Simulation summary

We ran DFT (PBEsol) on the magnesium chromium indium selenide MgCrIn4Se8 in R3m, rhombohedral and found that its atomic volume is 25.2 A^3/atom. We ran rev-vdW-DF2 on ordered GeS0.25Se0.75 in Pm, monoclinic and found that its calculated band gap is 0.76 eV. As measured, GeS0.25Se0.75 (alloy, Pnma) has a band gap of 1.27 eV (nanostructure, diffuse reflectance). We ran DFT (r2SCAN) on the chromium palladium boride Cr2PdB2 in Immm, orthorhombic (remark: not the ground state; doubtful) and found that its density of states within about 0.2 eV of the Fermi energy is 0.602 states/eV per atom. When ordered TaMn2Ge0.5Si0.5 in P4/mmm, tetragonal (on the lattice of V2Mn4GeSi) is calculated with DFT (r2SCAN), the compression modulus is 383 GPa.